DFT results

When the (100) facet of Pb₃STe₂ (space group I4/mmm) (11.1 Å film) is calculated with DFT (PBE), the electron affinity is 4.3 eV.
When a sheet of InGaSe2 is calculated with DFT-LDA (remark: doubtful), the electron affinity is 4.9 eV.
We ran r2SCAN meta-GGA on the (11-20) surface of Al2PAs (space group R3m) (7.9 Å film) and found that its electron affinity is 4.3 eV.
When the (010) facet of ordered GeS₀.₅Te₀.₅ (space group Cm) (6.0 Å film) is calculated with DFT (PBEsol), the electron affinity is 4.2 eV.
We ran r2SCAN meta-GGA on the (11-20) facet of HgCdSTe (space group R3m) (8.9 Å film) and found that its electron affinity is 4.2 eV.
We ran DFT (PBEsol) on the (11-20) facet of A-type yttrium oxide (space group P-3m1) (5.5 Å film) and found that its electron affinity is 1.6 eV. Measurements on Y2O3 (Ia-3) find an electron affinity of 1.84 eV.
We ran r2SCAN meta-GGA on the (11-20) facet of alpha-germanium telluride (space group R3m) (4.2 Å film) and found that its electron affinity is 4.1 eV. When GeTe (R3m) is measured, the electron affinity is 4.2 eV (2e+20 carriers per cm³, from Al-Al2O3-GeTe junction, tunnelling).
When the (110) surface of zinc-blende GaP (space group F-43m) (7.8 Å film) is calculated with PBE+D3(BJ), the electron affinity is 4.1 eV. In the lab, it shows an electron affinity of 3.74 eV ((110) face, photoemission ionisation energy less the band gap).
When the (10-10) facet of hexagonal-diamond germanium (space group P6₃/mmc) (10.4 Å film, hydrogen-capped) is calculated with HSE06 hybrid DFT, the electron affinity is 3.3 eV.
When the (11-20) surface of Zn3SSeTe (space group P3m1) (4.1 Å film) is calculated with DFT (PBE), the electron affinity is 3.3 eV.
We ran PBE+D3(BJ) on the (100) facet of Si₂CGe (space group Pmn2₁) (9.9 Å film) and found that its electron affinity is 4.4 eV.
We ran rVV10 on a 2D sheet of ordered Zn₀.₂₅Cd₀.₇₅Se (space group I-42m) (1 layer) and found that its electron affinity is 4.3 eV.
When a 2D sheet of HfPtSe₄ (space group C2/m) (1 layer) is calculated with PBE+D3(BJ), the electron affinity is 4.5 eV.
We ran DFT (PBEsol) on an Al-for-Cr substitution in a sheet of GeCrTe₃ (25% Al) and found that its electron affinity is 4.5 eV.
When the (0001) surface of ilmenite CdSnO3 (space group R-3) (10.0 Å film) is calculated with DFT (PBEsol), the electron affinity is 4.8 eV.
When a 2D sheet of gallium telluride is calculated with PW91, the electron affinity is 3.9 eV.
When the (11-20) facet of ordered Sn₀.₂₅Ge₀.₇₅ (space group P3m1) (6.2 Å film, hydrogen-capped) is calculated with DFT-LDA, the electron affinity is 3.2 eV.
When the (111) facet of cubic diamond (carbon) (10.3 Å film, hydrogen-capped) is calculated with PBE0@PBE, the electron affinity is 0.4 eV.
We ran r2SCAN+D4 on a 2D sheet of BiSbTe₃ (space group C2/m) (2 layers) and found that its electron affinity is 4.3 eV.
When a sheet of 2H-SnS2 (space group P-3m1) (1 layer) is calculated with DFT-LDA, the electron affinity is 5.5 eV. Measurements on SnS2 (P-3m1) find an electron affinity of 4.16 eV (single crystal, 300 K, slight surface contamination, possible band bending, XPS and IPES).
We ran r2SCAN+rVV10 on a sheet of PbO (space group Pmn21) (4 layers) and found that its electron affinity is 2.7 eV.
We ran DFT-LDA on the (110) surface of SnGeSe2 (space group Cmc21) (8.3 Å film) and found that its electron affinity is 3.9 eV.
We ran DFT-LDA on a 2D sheet of 2H-tungsten disulfide (space group P6₃/mmc) (2 layers) and found that its electron affinity is 4.2 eV. In the lab, WS2 (R3m) shows an electron affinity of 3.62 eV (film, 1 layer, inverse photoemission with UPS).
We ran DFT (PBE) on the (11-20) facet of Ga₃P₂As (space group P3m1) (3.9 Å film) and found that its electron affinity is 3.7 eV.